First-principles data

compound & symmetry & system & method & remark & computed band gap [eV] & experiment \\
\hline
epsilon-InSe & No. 187 & - & PBE0 & - & 1.6 & band gap = 1.31 eV (4 K, near-band-edge photoluminescence peak) \\
cubic ZnTe & - & - & GGA-PBE & - & 1.2 & band gap = 2.26 eV (cubic, 300 K) \\
alpha-Ga & - & under uniaxial strain of +2% in the [010] direction, other dimensions fixed & GGA-PBEsol & - & 0.0 & unstrained Ga (Cmce): band gap = 0 eV (a metal, no gap) \\
ordered Hf0.25Ti0.75O2 & No. 3 & - & HSE & - & 4.3 & - \\
FeSi & No. 191 & - & GGA-PBEsol & - & 0.0 & FeSi (B20 cubic chiral, P213): band gap = 0.06 eV (single crystal, electrical resistivity) \\
Fe2CoNi2 & I4mm & -2.4% uniaxial strain along [001] & GGA-PBEsol & - & 0.0 & - \\
cubic perovskite TaKO3 & - & - & LDA & - & 2.1 & band gap = 3.5 eV (perovskite, approximate) \\
ZrHfN2O & No. 8 & +4.5% biaxial strain in (010), no Poisson relaxation & r²SCAN & - & 2.2 & - \\
SnTiBa2O6 & No. 123 & under biaxial strain of -0.5% in the (001) plane & HSE & doubtful: the step to a band edge, which was taken from another method's bands, may not hold here & 3.2 & - \\
Li2BiNbO6 & Amm2 & +3% uniaxial strain along [010] & GW (G0W0@PBE) & - & 1.8 & - \\
ordered Ga0.875Al0.125As & No. 115 & - & HSE06@PBE & - & 1.4 & - \\
CO2 & No. 180 & - & GW (G0W0@PBE) & - & 9.3 & - \\